Simulation summary

Compound & Space group & System & experiment & Functional & Remark & Result \\
\hline
BaCdBiH & P3m1 & - & - & GGA-PBEsol & - & electron effective mass 0.07 m_0 \\
scandium telluride Sc$_2$Te & I4/mmm, tetragonal & - & - & r²SCAN & - & lowest optical phonon frequency at Γ (imaginary shown as negative) 88.85 cm^-1 \\
copper(I) aluminate & Pna2$_1$, orthorhombic & - & CuAlO2 (R-3m): volume = 10.04 Å³/atom (diffraction) & GGA-PBEsol & - & atomic volume 10.9 Å3/atom \\
scandium gold germanide ScAuGe & P6$_3$mc, hexagonal & - & - & rev-vdW-DF2 & - & calculated bandgap energy 0.00 eV \\
BaNbP$_2$O$_8$ & C2/m, monoclinic & - & - & GGA-PBEsol & without LO-TO splitting & ω$_{max}$(Γ) 1155 cm^-1 \\
VCu$_2$ intermetallic & Immm, orthorhombic & - & - & HISS & - & calculated bandgap energy 0.00 eV \\
Nb$_2$Ti$_2$CN & Pm, monoclinic & - & - & r²SCAN & - & E$_f$ -0.98 eV per atom \\
Bi$_2$OTe$_2$ & C2/m, monoclinic & - & - & r2SCAN+D3(BJ) & without LO-TO splitting & ω$_{max}$(Γ) 519 cm^-1 \\
ScCd2 & P6/mmm & on the lattice of ScZn2 & - & DFT-LDA & - & lowest optical phonon frequency at Γ (imaginary shown as negative) -35.23 cm^-1 \\
scandium copper oxide Sc$_3$CuO$_6$ & P$\bar{1}$, triclinic & - & - & GGA-PBEsol & doubtful & directional harmonic mean hole mass ⟨1/m$_h$*⟩⁻¹ 1.218 m_0 \\
Mg4LaY & F-43m & - & - & HSE03 & - & calculated bandgap energy 0.00 eV \\
ordered CsGaBr$_{0.5}$Cl$_{2.5}$ & P1, triclinic & ε$_{biax}$ = -1% in the (001) plane & - & GGA-PBEsol & - & static relative permittivity 6.1 \\
In5P2As2Sb & Cm & +0.8% uniaxial strain along [100] & - & optPBE-vdW & - & strain-induced change in total energy 0.452 meV per atom; longitudinal stress in uniaxial tension (+) or compression (−) 0.604 GPa \\
YMoGe & P4/nmm & on the lattice of YTaGe & - & PET-OMat-S (machine-learned potential) & - & lowest optical phonon frequency at Γ (imaginary shown as negative) 12.18 cm^-1 \\
ordered ZnS$_{0.5}$Se$_{0.25}$Te$_{0.25}$ & P4mm, tetragonal & - & - & AM05 & - & atomic volume 19.8 Å3/atom \\
Sn$_3$SeS$_5$ & P3m1, trigonal & under biaxial strain of +1.5% in the (0001) plane, other dimensions fixed & - & r2SCAN+D3(BJ) & - & lowest optical phonon frequency at Γ (imaginary shown as negative) 20.23 cm^-1 \\